First-principles data

| crystal | space group | functional | result | experimental value |
|---|---|---|---|---|
| Eu3S4 | I-43d | revPBE | E$_{f}$ -1.84 eV/atom | - |
| O'3-NaNiO$_{2}$ | C2/m, no. 12 | optB88-vdW | magnetization M 0.25 μ_B/atom | - |
| Mn$_{2}$ZnAs$_{2}$ | P-3m1, no. 164 | vdW-DF-cx | E$_{f}$ 0.06 eV/atom | - |
| cubic Sc$_{2}$O$_{3}$ | - | r²SCAN+D3 | lattice parameter a 9.807 Å | a = 9.79 Å (D5_3 (bixbyite type)) |
| MnP-type PdGe | Pnma, no. 62 | r²SCAN+D3 | lattice parameter a 5.734 Å; cell parameter along the b axis 3.547 Å; lattice constant c 6.237 Å | a = 5.8, b = 3.5 Å (powder, X-ray diffraction, on the paper's own axes) |
| ZnTa$_{2}$O$_{6}$ | P4$_{2}$/mnm, no. 136 | DFT-PBE | computed band gap 2.91 eV | ZnTa2O6 (Pbcn): band gap = 4.36 eV |
| cubic perovskite TlMnCl$_{3}$ | - | DFT-PBEsol | spin magnetic moment μ$_{S}$ on the manganese atom 4.14 μ_B | TlMnCl3 (phase not stated): ordered moment = 4.7 μB (for Mn, 4.2 K, neutron diffraction) |
| RuO2 | Pa-3 | r²SCAN+D3 | volume per atom 9.4 Å3/atom | RuO2 (P42/mnm): volume = 10.46 Å³/atom (diffraction) |
| P-phase NaNbO$_{3}$ | Pbcm, no. 57 | PBE+D3 | volume per atom 11.9 Å3/atom | volume = 11.88 Å³/atom (diffraction) |
| Ba₂CuTeO₆ | C2/m | r²SCAN+rVV10 | volume per atom 14.0 Å3/atom | Ba2CuTeO6 (I4/m): volume = 13.50 Å³/atom (diffraction) |
| xenotime-type LuPO$_{4}$ | - | DFT-r2SCAN | G$_{iso}$ 75.7 GPa; isotropic modulus of elasticity E 197 GPa; Poisson's ratio of a randomly oriented polycrystal 0.298; elastic constant C$_{11}$ 304 GPa; elastic constant C$_{12}$ 33.3 GPa; elastic constant C$_{13}$ 108 GPa | shear modulus = 73.3 GPa (Hill average of elastic constants measured by Brillouin scattering), Young's modulus = 192.1 GPa (Hill average of elastic constants measured by Brillouin scattering), Poisson's ratio = 0.31 (Hill average of elastic constants measured by Brillouin scattering), C11 = 320 GPa (Brillouin scattering), C12 = 36 GPa (Brillouin scattering), C13 = 115 GPa (Brillouin scattering) |
| L12 LuPt3 | Pm-3m | vdW-DF2 | lattice parameter a 4.220 Å | a = 4.027 Å (diffraction) |
| cubic Sb$_{2}$O$_{3}$ | - | HSE06, corrected for spin-orbit coupling | computed band gap 4.44 eV | band gap = 4.2 eV (senarmontite) |
| cubic diamond (C) | - | HSE06+D3 | elastic constant C$_{33}$ 1152 GPa; elastic constant C$_{44}$ 623 GPa; elastic constant C$_{66}$ 623 GPa | C44 = 577 GPa (diamond, 293 K) |
| Cs$_{3}$As | P6$_{3}$cm, no. 185 | SCAN | volume per atom 47.4 Å3/atom | volume = 46.77 Å³/atom (293 K, diffraction) |
| ZrCl4 | P2/c | MS2 | volume per atom 31.0 Å3/atom | volume = 27.82 Å³/atom (diffraction) |